Simulation summary

Compound & Space group & Functional & r²SCAN energy gap without spin-orbit interaction [eV] & experiment \\
\hline
ZnSeO3·H2O & P21/c & r2SCAN & 4.80 & - \\
C$_{11}$H$_4$O$_3$S$_2$ & P2$_1$, no. 4 & r2SCAN & 1.25 & - \\
LaIrH6 & R-3m & r2SCAN & 2.62 & - \\
Na$_2$RhH$_5$ & Pnma, no. 62 & r2SCAN & 2.88 & - \\
SrAtF & P4/nmm, no. 129 & r2SCAN & 3.98 & - \\
monoclinic silver thiocyanate & - & r2SCAN & 2.69 & AgSCN (C2/c): band gap 3.4 eV (powder, nanostructure, diffuse reflectance) \\
C$_{14}$H$_{16}$O$_4$Se & C2/c, no. 15 & r2SCAN & 3.78 & - \\
C12H16F6O6 & P21212 & r2SCAN & 5.77 & - \\